Simulation summary

Within HSE06@PBE, A-type La2O3 (+1% axial strain in the [0001] direction) is found to have a calculated lowest direct bandgap of 5.901 eV. Experimentally, La2O3 (C-form, Ia-3) has an optical gap of 5.6 eV (film, onset of strong absorption, UV absorption edge).
SiC2 (space group P-3m1) was studied in PBEsol0, where its calculated lowest direct bandgap equals 3.707 eV.
Within DFT-PBE, cubic BaTiO3 (space group Pm-3m) (+2.4% biaxial strain in the (001) plane, other dimensions held) is found to have a calculated lowest direct bandgap of 1.765 eV. Measurements on unstrained BaTiO3 (Pm-3m) find a band gap of 3.41 eV (thermal gap from high-temperature equilibrium conductivity (above 600 C), conductivity minimum vs PO2).
rhombohedral NaSbTe2 (space group R-3m, No. 166) was studied in DFT-PBEsol, where its calculated lowest direct bandgap equals 1.030 eV. Experimentally, NaSbTe2 (alloy, Fm-3m) has a band gap of 0.47 eV.
Within DFT-PBEsol, monoclinic GaSc2BN4 (space group Pm, No. 6) is found to have a calculated lowest direct bandgap of 1.802 eV.
orthorhombic SiO2 (space group Ima2, No. 46) was studied in HSE06@PBE, where its calculated lowest direct bandgap equals 7.686 eV. Measurements on SiO2 (P42/mnm) find an optical gap of 8.75 eV (single crystal, 290 K, optical absorption threshold).
3R-GaSe ((0001)-plane biaxial strain: +2.4%, cell clamped out of plane) was studied in DFT (LDA), where its calculated lowest direct bandgap equals 0.278 eV. As measured, unstrained GaSe (R3m) has a band gap of 2.0 eV.
zinc-blende ZnSe (space group F-43m, No. 216) ((001)-plane biaxial strain: +3.6%, cell clamped out of plane) was studied in DFT (r2SCAN), where its calculated lowest direct bandgap equals 1.523 eV. When unstrained ZnSe (sphalerite, F-43m) is measured, the band gap is 2.58 eV (at Γ).
cubic Al4SbP3 (space group P-43m, No. 215) was studied in HSE06@PBE, where its calculated lowest direct bandgap equals 1.186 eV.
Within HSE06@PBE, cubic RbKCd2F6 (space group Fm-3m, No. 225) is found to have a calculated lowest direct bandgap of 4.989 eV.
An atomically thin sheet of In2SeS was studied in HSE06@PBE, where its calculated lowest direct bandgap equals 2.654 eV.
trigonal GaB2As3 (space group P3m1, No. 156) was studied in PBE0, where its calculated lowest direct bandgap equals 2.002 eV.